First-principles data

crystal & space group & system & functional & remark & result & experimental value \\
\hline
Nb3 Si8 Ti5 & Cmmm & neutral V_Nb center (next to 2 Nb, 8 Si and 2 Ti), 32-atom cell & PBE & - & mean density of states in a window of roughly ±0.4 eV centred on E_F 0.672 states/eV per atom & - \\
Mg3 S2 Se2 Zn1 & Fmm2 & - & PET-OMat-S+D3(BJ) (machine-learned potential) & - & formation enthalpy -1.20 eV/atom & - \\
CeNiAs & P63/mmc & (11-20) surface, 4.0 Å film & PBEsol & - & magnetic moment per atom 0.33 μB/atom & - \\
Ge4 Si1 Sn1 & P3m1 & (11-20) face, 8.3 Å film, hydrogen-capped & HSE06 & - & IP 4.92 eV & - \\
Cl4 Mg1 Zn1 & Pc & - & SevenNet-l3i5 (machine-learned potential) & - & polycrystalline transverse sound velocity 1.347 km/s; Debye temperature from elastic constants 140.1 K & - \\
Au1 Cu2 Ni6 Sn3 & P-3m1 & (10-10) face, 7.3 Å film & r²SCAN+rVV10 & - & vacuum work function 4.75 eV & - \\
As1 In3 P1 Sb1 & P3m1 & (11-20) face, 8.7 Å film & PBE & - & CBM depth below vacuum 3.67 eV & - \\
NiAs-type AlAs & P63/mmc & neutral Al interstitial, 72-atom cell & r²SCAN & - & mean density of states in a window of roughly ±0.4 eV centred on E_F 0.115 states/eV per atom & - \\
Hf1 Si2 Ti1 & Pmc21 & (010) face, 15.3 Å film & PBEsol & - & surface formation energy 2.64 J/m^2 & - \\
C1 N1 Ta1 W1 & Pmm2 & under -2% of biaxial strain in the (001) plane (on the ordered crystal's own axes) & PBE & - & mean density of states in a window of roughly ±0.4 eV centred on E_F 0.107 states/eV per atom & - \\
Ag2 Cu1 In1 & I-4m2 & (100) face, 6.1 Å film & PET-OMAD-S (machine-learned potential) & - & surface formation energy 1.08 J/m^2 & - \\
Ge1 Zr1 & P63/mmc & (10-10) face, 9.9 Å film & PBE & - & surface formation energy 1.14 J/m^2 & - \\
Al1 B1 Ga1 In1 N4 & Pm & - & PBE & doubtful: the cell and its end members may not have kept one structure & formation energy referenced to the Pm phases of InGaAl2N4 and InGaB2N4 -6.860 meV per atom & - \\
Hf3 Se8 Ti1 & C2/m & - & LDA & - & mean density of states in a window of roughly ±0.4 eV centred on E_F 0.217 states/eV per atom & - \\
Al3 Rh1 & Pm-3m & - & PBEsol & - & a-axis lattice constant 3.841 Å & - \\
wurtzite ZnO & - & (10-10) face, 11.2 Å film & HSEsol & - & CBM depth below vacuum 4.62 eV & electron affinity = 4.6 eV ((10-10) face) \\
Al1 As5 Ga2 In2 & Imm2 & (100) face, 8.2 Å film & PBE & - & CBM depth below vacuum 3.82 eV & - \\
Br3 Cr1 & R-3 & nanosheet, 2 layers & rev-vdW-DF2 & - & average distance from each atom to its closest neighbor 2.502 Å; vertical height h between the lowest and highest atoms 8.971 Å; average layer spacing d_avg 6.101 Å & - \\
Ga1 In1 P1 Sb1 & Pmm2 & neutral V_Ga center, 32-atom cell, from the pure elements & PBEsol & - & formation energy 2.14 eV & - \\
O2 Zr1 & - & slab model of the (100) surface, about 8 Å thick & PBE0@PBE & - & calculated minimum direct band gap 6.265 eV & - \\
BaNb3O6 & Cm & - & PBE & - & mean density of states in a window of roughly ±0.4 eV centred on E_F 0.411 states/eV per atom & - \\
Al1 Ga2 In1 O6 & R3 & - & PBE+D3 & - & bulk elastic modulus 188 GPa & - \\
Cu3Se2 & Cmm2 & I substituting for Se (8-fold site), 1 in 12 & LDA & - & mean density of states in a window of roughly ±0.4 eV centred on E_F 0.447 states/eV per atom & - \\
Al1 N6 Sc3 Y2 & C2/m & neutral N_i center, 36-atom cell & PBE & doubtful & total spin moment per cell 1 μ_B; largest on-site spin moment 0.143 μ_B & - \\